DFT results

orthorhombic InS, P21/c symmetry prior to optimization / DFT (PBEsol) / mass per unit volume 5.316 g/cc / mean nearest-neighbour (NN) spacing 2.514 Å / cell parameter a 4.369 Å / unit-cell parameter b 10.66 Å / lattice parameter c 3.941 Å / minimum nearest-neighbour distance for In 2.514 Å [experiment: density 5.18 g/cm³, a = 4.451, b = 10.65, c = 3.946 Å (orthorhombic, single crystal, 275 K, single-crystal X-ray diffraction, on the paper's own axes)]
ZnGeN₂ (P6̄m2, No. 187) / vdW-DF-cx / lowest zone-centre optic mode frequency (negative when imaginary) -237.5 1/cm
CuAu-ordered Ga₂SbAs / r2SCAN meta-GGA / Hill-averaged shear modulus GH 41.12 GPa / Hill Young's modulus EH 101.5 GPa / elastic stiffness constant C11 120.4 GPa / elastic stiffness constant C12 21.96 GPa / elastic stiffness constant C13 43.65 GPa
PdYC₂ (Amm2, No. 38) / PET-OMat-S (machine-learned potential) / Hill-averaged shear modulus GH 58.76 GPa / Hill Young's modulus EH 153.4 GPa / polycrystalline Poisson's ratio ν (Hill average) 0.305 / polycrystalline P-wave velocity 5.630 km/s / transverse sound velocity vt of the polycrystalline aggregate 2.982 km/s / Debye temperature (elastic) 413.9 K
B-phase VO₂, sheared by +1.8% between the [010] and [001] axes / DFT (PBEsol) / magnetization M 0.33 μB/atom
ZrSi5N8 (I-4) / GFN1-xTB (tight binding) / elastic stiffness constant C33 241.9 GPa / elastic stiffness constant C44 74.93 GPa / polycrystalline Poisson's ratio ν (Hill average) 0.361 / polycrystalline P-wave velocity 8.598 km/s / transverse sound velocity vt of the polycrystalline aggregate 4.006 km/s / Debye temperature (elastic) 603.4 K
Sn₄Fe₆HoGe₂ (P6/mmm, No. 191) / DFT (PBE) / heat of formation -0.18 eV per atom
LaMnRuSi2 (I-4m2), +1.5% uniaxial strain along [100] / DFT (PBEsol) / magnetization M 0.50 μB/atom
PdIrCr₆ (P6̄m2, No. 187) / DFT (PBE) / heat of formation 0.15 eV per atom
Se (Pm-3m), +3.6% biaxial strain in the (001) plane / PBE+SOC / DOS within ~0.2 eV of EF 0.602 states/eV per atom / mean in-plane stress (negative in compression) 3.367 GPa
MoS₂, two-dimensional (2D) nanosheet, uniaxial Δa/a0 = +1% at fixed transverse dimensions, with a the shortest lattice vector / DFT (PBE) (remark: doubtful) / harmonic mean of the directional hole effective masses 2.729 m0
SnSi₇ (R3, No. 146) / DFT (PBEsol) / heat of formation 0.16 eV per atom